Calculated properties

Pt5Al [#123], (110) surface plane, thickness t = 5.9 Å
functional: r²SCAN+SOC
work function φ: 5.35 eV

GaAl2PAs2 [#71], (100) surface plane, thickness t = 5.4 Å
functional: LDA
work function φ: 4.93 eV

Y3C [#166], (11-20) surface plane, thickness t = 3.5 Å
functional: r²SCAN+SOC
work function φ: 2.51 eV

Nb5Mo4 [#164], (0001) surface plane, thickness t = 8.3 Å
functional: HSE06
work function φ: 3.78 eV

VSn2Se6 [#12], atomically thin sheet, 1 monolayer
functional: rev-vdW-DF2
work function φ: 5.74 eV

Y2C electride [R-3m], (10-11) surface, 9.1 Å film
functional: WC
work function φ: 1.72 eV
lab value: Y2C (R-3m): work function = 2.9 eV (polycrystal, photoelectron spectroscopy)

YPt2Cu2 [#139], (100) surface plane, thickness t = 7.5 Å
functional: PBEsol
work function φ: 4.06 eV

MoPd2 [#166], (11-20) surface plane, thickness t = 11.0 Å
functional: BLYP
work function φ: 4.09 eV

ordered Ba0.5Ca0.5F [#166], (10-10) surface plane, thickness t = 11.3 Å
functional: PBEsol
work function φ: 2.45 eV

HfTeSe4, Y_Hf in a sheet, doped with 16.7% yttrium
functional: r²SCAN+D3(BJ)
remark: doubtful
work function φ: 6.06 eV

Zr2PdGe2 [#127], (100) surface plane, thickness t = 13.2 Å
functional: HSE06
work function φ: 3.39 eV

Ir3Rh3Pt [#148], (0001) surface plane, thickness t = 8.8 Å
functional: BEEF-vdW
work function φ: 5.57 eV

Y4ScS4 [#87], (100) surface plane, thickness t = 8.4 Å
functional: HSE06
work function φ: 2.32 eV

SrTl, (110) film, about 8 Å thick
functional: r2SCAN
work function φ: 3.24 eV

Au2Ag6Sb, (010) film, about 13 Å thick (on the ordered crystal's own axes), with Hg for the outermost Ag
functional: HSE06
work function φ: 4.31 eV

LaAu2Ag2 [#139], (101) surface plane, thickness t = 11.5 Å
functional: optB88-vdW
work function φ: 4.22 eV

CaMgGa3 [#119], (100) surface plane, thickness t = 4.2 Å
functional: AM05
work function φ: 2.87 eV

Pd4Ag [#166], (10-11) surface plane, thickness t = 4.8 Å
functional: PBEsol
work function φ: 5.15 eV

Ni5As [#12], (110) surface plane, thickness t = 12.2 Å
functional: r2SCAN
work function φ: 4.95 eV

Mg4In2N [#141], (110) surface plane, thickness t = 7.7 Å
functional: r²SCAN+rVV10
work function φ: 3.71 eV

Ca3AgIn2 [#123], (110) surface plane, thickness t = 13.1 Å
functional: PBEsol
work function φ: 3.24 eV

YPd6Zn5, (010) slab, ~12 Å thick ({110} of the parent tetragonal lattice), outermost Pd replaced by Pt
functional: PBEsol
work function φ: 4.83 eV

Pd5Ni7, (100) slab, ~12 Å slab cut parallel to {10-12} of the hexagonal parent structure, with Ge occupying the outermost Pd sites
functional: HSE06
remark: doubtful
work function φ: 4.30 eV

ZrTiN [#12], (001) surface plane, thickness t = 9.9 Å
functional: HSE06
work function φ: 3.83 eV

MgPtAgGa [#216], (110) surface plane, thickness t = 6.7 Å
functional: HSE06
work function φ: 4.32 eV

BaMg2Si2 [#139], (100) surface plane, thickness t = 11.5 Å
functional: r2SCAN
work function φ: 3.18 eV

MgSc3In2, (10-10) slab, film thickness ~9 Å, {211}-oriented with respect to the parent cubic axes, Al in place of the outermost In
functional: HSEsol
work function φ: 3.70 eV

MgHfSn2 [#166], (11-20) surface plane, thickness t = 8.3 Å
functional: HSE12
work function φ: 3.85 eV

YRh2Ga2, (100) slab, ~8 Å thick, indexed on the ordered crystal's axes, outermost Ga replaced by Ge
functional: PBEsol
work function φ: 4.17 eV

ordered CoGa0.2Al0.8 [#123], (110) surface plane, thickness t = 4.0 Å
functional: r2SCAN
work function φ: 4.56 eV

Pt4Cu [#87], (100) surface plane, thickness t = 9.1 Å
functional: MS-B86bl
work function φ: 5.10 eV

RhPt [#129], (100) surface plane, thickness t = 10.9 Å
functional: HSE06
work function φ: 4.78 eV